At the PET-OMat-S (machine-learned potential) level, Li3SrAlTe4 [P-43m] (-2% biaxial strain in the (001) plane) shows a volume per atom of 31.2 Å³ per atom. At the r2SCAN meta-GGA level, TaW [Cmmm, orthorhombic] shows a volume per atom of 16.8 Å³ per atom. At the r2SCAN meta-GGA level, Hg3S2Se [P3m1, trigonal] shows a volume per atom of 27.2 Å³ per atom. According to MACE-MPA-0 (machine-learned potential), MgCdZn2O4 [C2] (C2 order) has a volume per atom of 14.0 Å³ per atom. At the PET-OMAD-S (machine-learned potential) level, CuPt-ordered InGaSb2 [R3m, rhombohedral] shows a volume per atom of 31.6 Å³ per atom. At the PET-MAD-S 1.6 (machine-learned potential) level, 21R-silicon carbide [R3m, rhombohedral] ((0001) biaxial strain, ε = +2%) shows a volume per atom of 10.7 Å³ per atom. Measurements on unstrained SiC (P3m1) find a volume of 10.33 Å³/atom (diffraction). At the MACE-MPA-0 (machine-learned potential) level, PbAu2Se4 [I41/a] shows a volume per atom of 26.6 Å³ per atom. According to r2SCAN meta-GGA, HfTi2W3N6 [P3m1, trigonal] ((0001) biaxial strain, ε = -1%) has a volume per atom of 10.1 Å³ per atom.